{"compound": "hafnium(III) nitride (HfN)", "space_group": "No. 194", "experiment": "HfN (Fm-3m): volume = 11.53 Å³/atom (diffraction)", "method": "PBE", "cell volume per atom [Å^3/atom]": 11.7}
{"compound": "8H-zinc monosulfide", "experiment": "ZnS (phase not stated): electron mass = 0.28 m_e (300 K)", "method": "PBEsol", "average electron effective mass [mₑ]": 0.16}
{"compound": "tetragonal perovskite monostrontium ruthenate", "space_group": "No. 140", "system": "(001) plane strained biaxially by -2.4%", "experiment": "unstrained SrRuO3 (Pnma): volume = 12.08 Å³/atom (diffraction)", "method": "PBE", "cell volume per atom [Å^3/atom]": 12.1}
{"compound": "rocksalt lead monoselenide", "experiment": "zone-centre TO phonon = 5.4 meV (far-infrared reflection)", "method": "PET-OMat-S (machine-learned potential)", "remark": "without LO-TO splitting", "highest phonon wavenumber at q = 0 (without LO–TO splitting) [cm-1]": 25}
{"compound": "HfZrO4", "space_group": "Pban", "method": "LDA", "cell volume per atom [Å^3/atom]": 10.7}
{"compound": "Rb2SeCl3I3", "space_group": "No. 160", "system": "at 4 gigapascals", "method": "PBEsol", "lattice parameter along the a axis [Å]": 7.251, "c-axis lattice parameter [Å]": 17.14, "D_calc [g/cm3]": 4.704, "average nearest-neighbor distance [Å]": 2.762, "minimum first-shell coordination distance d_min of Cl [Å]": 2.458, "longest Cl bond length in the first coordination shell [Å]": 2.458}
{"compound": "klockmannite cupric selenide", "space_group": "No. 194", "system": "(0001) plane strained biaxially by +3%", "method": "PBEsol", "ε_zz (z normal to the (0001) plane) [%]": -1.202}
{"compound": "LiF", "space_group": "Fm-3m", "system": "+0.8% uniaxial strain along [001]", "method": "PBEsol", "remark": "doubtful", "hole effective mass m_h* harmonically averaged over directions [mₑ]": 2.586}
{"compound": "Au5Sb", "space_group": "No. 155", "method": "PBE+D3(BJ)", "remark": "doubtful: it includes the strain energy of another functional's geometry", "enthalpy of formation [eV per atom]": 0.02}
{"compound": "ReSTe", "space_group": "No. 160", "system": "at 6 gigapascals", "method": "LDA", "D(E) averaged from about 0.2 eV below to about 0.2 eV above E_F [states/eV per atom]": 0.661, "⟨v_F⟩ [10⁵ m/s]": 3.724}
{"compound": "Rh3Cu3Al2", "space_group": "No. 166", "system": "at 2 gigapascals", "method": "PBE", "lattice parameter along the a axis [Å]": 4.243, "c-axis lattice parameter [Å]": 20.71, "D_calc [g/cm3]": 8.537, "average nearest-neighbor distance [Å]": 2.529, "minimum first-shell coordination distance d_min of Rh [Å]": 2.461, "longest Rh bond length in the first coordination shell [Å]": 3.151}
{"compound": "Hf4CN", "space_group": "No. 13", "method": "SevenNet-0 (machine-learned potential)", "bulk modulus K [GPa]": 162}
{"compound": "CuCrO2", "space_group": "C2/m", "system": "at 10 GPa", "experiment": "CuCrO2 (R-3m) at ambient pressure: ordered moment = 2.8 μB (single crystal, for Cr, 5 K, neutron diffraction)", "method": "RPBE", "largest local spin magnetic moment μ_spin [μB]": 2.578}
{"compound": "Na2FeVO4", "space_group": "No. 12", "method": "SevenNet-0 (machine-learned potential)", "cell volume per atom [Å^3/atom]": 11.0}
{"compound": "Ta4VN5", "space_group": "No. 187", "method": "r2SCAN", "enthalpy of formation [eV per atom]": -1.32}
{"compound": "NbMoCSi", "space_group": "No. 156", "system": "P3m1 chemical order, 57% hetero-pairs", "method": "PBEsol", "enthalpy of formation [eV per atom]": -0.26}